r2SCAN+U run on Fe7Ti3O15 (space group Cc) finished: calculated Kane energy of the transition across the least direct gap = 0.00 eV, calculated height of the onset of absorption above the band gap = 0.25 eV, birefringence at 589 nm = 0.221, refractive index at 589 nm = 2.96
r2SCAN run on Li2BeGeSe4 (space group I-4) finished: energy of formation = -0.93 eV per atom
r2SCAN run on B2 IrAl finished: energy of formation = -1.04 eV per atom [lab value: formation enthalpy = -185 kJ/mol (give or take 0.018, by direct synthesis calorimetry)]
r2SCAN, with independent particles run on BaPd2Sb2 (space group P4/nmm) finished: film's extinction coefficient k at 365 nm = 1.81, film's refractive index n at 365 nm = 2.32